Simulation summary

compound & space group & system & method & remark & result & experimental value \\
\hline
Hf3Ba4O10 & I4/mmm & at p = 2 GPa & MACE-MPA-0+D3(BJ) (machine-learned potential) & - & mean atomic volume 15.3 Å³/atom & - \\
ZrMgNa2Te4 & P2/m & - & r2SCAN+SOC & - & mean atomic volume 29.1 Å³/atom & - \\
GaLuTe3 & Cmc2_1 & - & rVV10 & - & E_f -0.75 eV/atom & - \\
BaAgSb & P-6m2 & - & DFT (PBEsol) & - & mean atomic volume 30.6 Å³/atom & BaAgSb (P63/mmc): volume = 30.99 Å³/atom (diffraction) \\
RhRbCs2F6 & R-3 & - & DFT (r2SCAN) & doubtful & static dielectric constant ε_0 7.3 & - \\
PdIn & P6_3/mmc & in the InCu lattice & HSE03 & - & near-Fermi-level density of states (DOS, window half-width ≈ 0.2 eV) 0.290 states/eV per atom; mean carrier speed at the Fermi energy 10.50 10⁵ m/s & - \\
Bi2OSe2 & Cmc2_1 & - & revTPSS & doubtful: it includes the strain energy of another functional's geometry & E_f -0.68 eV/atom & - \\
AlLu3 & Pm-3m & - & DFT (PBEsol) & - & E_f -0.20 eV/atom & - \\
Y2CuS3 & P-3m1 & - & DFT (PBEsol) & doubtful & ρ × λ parallel to the c axis 218.7 10⁻¹⁶ Ω m² & - \\
Au4Nb & I4/m & ε_[001] = -1.6%, uniaxial & TM & - & mean atomic volume 17.0 Å³/atom & - \\
Pt2B & I4/mcm & on the lattice of Co2B & DFT (PBEsol) & - & near-Fermi-level density of states (DOS, window half-width ≈ 0.4 eV) 0.326 states/eV per atom; frequency of the highest optical mode at Γ in the computed cell 727.9 1/cm & - \\
Ti4InAlC2 & P-6m2 & - & DFT (PBEsol) & - & E_f -0.76 eV/atom & - \\